DFT results

[DFT-r2SCAN] Au4Sc [I4/m]: bulk resistivity × MFP, c direction = 15.61 10⁻¹⁶ Ω m²
[DFT-PBEsol] Pb2Sn2S3Te [Pmmm, No. 47]: volume per atom = 26.6 Å³ per atom
[PBEsol+D3] Cs2GeP2 [Ibam, No. 72]: calculated lowest direct band-gap energy E_dir = 1.500 eV
[DFT-HSE06] BiSbGeO5 [Cm, No. 8], +2.4% uniaxial strain parallel to [001]: calculated lowest direct band-gap energy E_dir = 3.516 eV, energy difference ΔE with respect to the unstrained lattice = 2.877 meV per atom, applied uniaxial stress (σ > 0 for tension) = 2.557 GPa
[OFR2] MoSSe [Cm, No. 8], +0.75% isotropic strain within the (100) plane: calculated lowest direct band-gap energy E_dir = 1.383 eV
[DFT-r2SCAN] Pd2AuZn3 [P4/mmm, No. 123], +0.5% isotropic strain within the (001) plane: volume per atom = 14.5 Å³ per atom
[DFT-r2SCAN] Ta2Co [I4/mcm, No. 140], -2% isotropic strain within the (001) plane: unit-cell parameter a = 5.957 Å, cell length c = 5.042 Å, D_calc = 15.62 g/cm³, average nearest-neighbor distance = 2.551 Å, shortest center-to-vertex distance in the Co coordination polyhedron = 2.521 Å, longest Co bond length in the first coordination shell = 2.565 Å; vs measured: unstrained Ta2Co (I4/mcm): a = 6.116, c = 4.969 Å (diffraction)
[PET-MAD-S 1.6+D3(BJ) (machine-learned potential)] GaAsS4 [I-4, No. 82]: G_VRH = 17.12 GPa, modulus of elasticity (Hill average) = 42.21 GPa, elastic stiffness c11 = 44.25 GPa, elastic stiffness c12 = 5.10 GPa, elastic stiffness c13 = 26.63 GPa, elastic stiffness c33 = 48.05 GPa
[HISS] HgO [I4/m, No. 87]: calculated lowest direct band-gap energy E_dir = 3.225 eV
[mBEEF] kesterite Ag2ZnSiS4: hole conductivity effective mass (directional harmonic mean) = 1.056 m₀
[DFT-HSE06] ZrV2S4Se2 [P-3m1, No. 164], -0.75% isotropic strain within the (0001) plane: highest spin moment of any atom = 1.280 Bohr magnetons
[HISS] Ga4AlAs5 [I-4, No. 82]: compression modulus = 80 GPa
[DFT-PBEsol] HgTlInSnBr4 [Cm, No. 8]: compression modulus = 20 GPa
[PET-OMAD-S (machine-learned potential)] Sr2Ta2O7 [C2/m, No. 12]: softest optical mode frequency at q = 0 (negative if unstable) = 76.99 cm⁻¹, average lattice thermal conductivity at 300 K = 3.360 W/m-K, average κL at 300 K (isotopically pure) = 3.362 W/m-K
[DFT-r2SCAN] Hf2SiGe [Amm2, No. 38], fixed Ti2SiGe cell: room-temperature resistivity = 10.0 μΩ-cm
[DFT-PBEsol] GaInS2 [R3m] (remark: doubtful): electron band mass = 0.37 m₀